| Crystal | Space group | System | Theory | Remark | Result | measured |
|---|---|---|---|---|---|---|
| Zr$_3$GaB | No. 221 | - | r2SCAN | - | crystal density 6.08 g cm⁻³; cohesion energy 5.66 eV/atom; D(E$_F$) 0.524 per eV per atom | - |
| InPS | No. 62 | - | HSE06 | - | theoretical min. direct gap 1.39 eV | - |
| MgSc$_2$S$_3$ | No. 71 | - | r2SCAN+rVV10, from the optical spectrum | - | plasma frequency of the conduction electrons 4.44 eV | - |
| BeAlSiO$_3$N | No. 11 | - | PBEsol | - | crystal density 3.00 g cm⁻³; signed distance to the hull of all other phases (positive above) 54 meV/atom | - |
| AcPtAs | P213 | - | HSE06 | - | theoretical min. direct gap 0.54 eV | - |
| TaV2O4F2 | P42/mnm | - | r2SCAN | - | bulk modulus B$_0$ 176 GPa | - |
| Os$_2$TaGa | No. 225 | - | PBEsol | - | ΔE$_f$ -0.3 eV/atom | - |
| Ti2Nb2In | I4/mmm | - | r2SCAN | - | cell volume per atom 18 Å3/atom | - |
| Sn$_3$W$_4$S$_{11}$ | No. 147 | - | HSE06 | - | theoretical E$_g$ 1.1 eV | - |
| Ag$_2$BeGeO$_4$ | No. 82 | - | phonons at Γ and the response to a field (r2SCAN) | - | zero-frequency dielectric constant ε(0) given to AMSET 10.4; effective polar optical phonon energy 47 meV | - |
| Mg$_2$GaAsN$_4$ | No. 82 | - | r2SCAN | - | crystal density 4.39 g cm⁻³; signed distance to the hull of all other phases (positive above) 12 meV/atom; cohesion energy 4.18 eV/atom | - |
| Ag$_2$BiNi$_2$V$_2$O$_8$(AsO$_4$) | No. 142 | - | r2SCAN+U | - | highest magnetic moment on any atom 1.71 μ_B; μ$_{0M}$ 0.00 T; energy of the lowest non-ferromagnetic order relative to the ferromagnetic state -1 meV per magnetic atom | - |
| Y5Ga2Pb13 | Pm | element: Y | a learned potential, harmonic, on a structure that the potential relaxed and DFT didn't | - | lowest zone-center optical phonon frequency (MLIP, imaginary shown as negative) 31 cm⁻¹; maximum phonon frequency at Γ from a machine-learned interatomic potential (no NAC) 148 cm⁻¹; lowest phonon frequency at cell-doubling wavevectors from a machine-learning potential (negative if imaginary) 15 cm⁻¹; imaginary soft-mode frequency from an ML potential (most negative value, 0 if none) 0 cm⁻¹; highest phonon frequency from a machine-learned interatomic potential 148 cm⁻¹; mean phonon frequency ⟨ω⟩ (MLIP) 77 cm⁻¹ | - |
| ZrTaMn2Ni4Sb4 | I-4 | - | r2SCAN | - | modulus of elasticity in shear 65 GPa; Young's modulus of elasticity 166 GPa | - |
| Cs$_8$Te | No. 87 | - | r2SCAN | - | optical transmission window width above the lowest-energy plasmon 2.76 eV; hyperbolic window width ΔE 0.00 eV; C* value in CIELAB colour space 42; L* colour parameter 37; a* value 33; CIE 1976 colour parameter b* 25 | - |
| PdGe2O6 | Pbcn | - | Boltzmann equation in r2SCAN | - | r2SCAN BTE coherent share of κ$_{lat}$ at 300 K 2.80 %; κ$_L$,max/κ$_L$,min at 300 K (r2SCAN, BTE) 1.31; lattice contribution to the thermal conductivity along the least conducting axis at 300 K, calculated by solving the BTE with the r²SCAN functional 22.63 W/m·K; average relative linewidth ⟨Γ/ω⟩ at 300 K from the r2SCAN phonon Boltzmann equation 0.75 %; directionally averaged lattice thermal conductivity κ$_L$ at 300 K from the r2SCAN phonon BTE 26.77 W/m·K; mean phonon thermal conductivity κ$_{ph}$ at 300 K and 20 nm grain size calculated with the r2SCAN functional 6.8 W/m·K | - |
| SbP | Pnma | - | r2SCAN+rVV10 | - | bulk modulus B$_0$ 31 GPa | - |
| TlSn$_2$Br$_5$ | No. 140 | - | r2SCAN | - | modulus of elasticity in shear 8 GPa; Young's modulus of elasticity 21 GPa | - |
| CdMnIn$_4$O$_8$ | No. 216 | - | r2SCAN+U | - | crystal density 6.59 g cm⁻³; signed distance to the hull of all other phases (positive above) 4 meV/atom | - |
| Ca$_3$MgTe$_4$ | No. 221 | - | HSE06 | - | theoretical min. direct gap 0.98 eV | - |
| ReMn$_3$Al$_5$Si$_3$ | No. 99 | gap: HSE06, wavelength: 365, period: 100, width: 30, height: 150 | Meep, on r2SCAN | - | wire grid polarizer contrast ratio at 365 nm 47.2 dB; wire-grid transmission for the passed polarisation at 365 nm 54 % | - |
| ZnSi$_2$Se | No. 160 | - | HSE06 | - | minimum vertical separation between the two lowest conduction bands near the CBM (HSE06, up to 5 eV) 0.48 eV | - |
| indium monoselenide | No. 61 | - | r2SCAN+rVV10 | - | crystal density 6.01 g cm⁻³; signed distance to the hull of all other phases (positive above) 24 meV/atom; cohesion energy 3.29 eV/atom | InSe (rhombohedral, R3m): density = 5.59 g/cm³ |
| Ir$_2$B$_3$ | No. 194 | - | r2SCAN | - | bulk modulus B$_0$ 301 GPa | - |
| Ba2HfNbO6 | Fm-3m | - | r2SCAN | - | crystal density 7.53 g cm⁻³; signed distance to the hull of all other phases (positive above) 34 meV/atom; cohesion energy 6.74 eV/atom; D(E$_F$) 0.24 per eV per atom | - |
| NiGeO$_3$ | No. 148 | - | Boltzmann equation in the hybrid HSE06 | without scattering by spins | ratio of the largest to the smallest principal lattice thermal conductivity at 300 K calculated with the HSE06 hybrid functional 1.1; κ$_L$ along the lowest-κ$_L$ direction (HSE06, 300 K) 15.58 W/m·K; HSE06-BTE ⟨κ$_l$⟩ at 300 K 16.94 W/m·K | - |
| wurtzite gallium arsenide | - | - | r2SCANh | - | cell volume per atom 23 Å3/atom | GaAs (F-43m): volume = 22.59 Å³/atom (diffraction) |
| MgTi10WO24 | Immm | - | r2SCAN with the gap of HSE06, with independent particles | - | film extinction coefficient at 248 nm 1.42; 248 nm refractive index (RI) of the film 3.20 | - |
| Li2MgSnGeTe4 | R3m | - | HSEsol | - | cell volume per atom 26 Å3/atom | - |
| CoAl$_5$Te$_3$O$_{18}$ | No. 12 | temperature: 300 | r2SCAN | - | Tr(κ$_L$)/3 of the isotopically pure material at 300 K (BTE, r2SCAN functional) 30.66 W/m·K; 4-phonon to total scattering rate ratio for heat-carrying modes (phonon BTE, r2SCAN, 300 K) 1.8 %; κ-weighted median phonon MFP (r2SCAN, BTE, 300 K) 113.2 nm | - |
| ZnIn$_2$SnN$_4$ | No. 82 | - | HSE06 | - | theoretical E$_g$ 0.8 eV | - |
| RhSnSbO$_6$ | No. 7 | - | r2SCAN | - | modulus of elasticity in shear 98 GPa; Young's modulus of elasticity 254 GPa | - |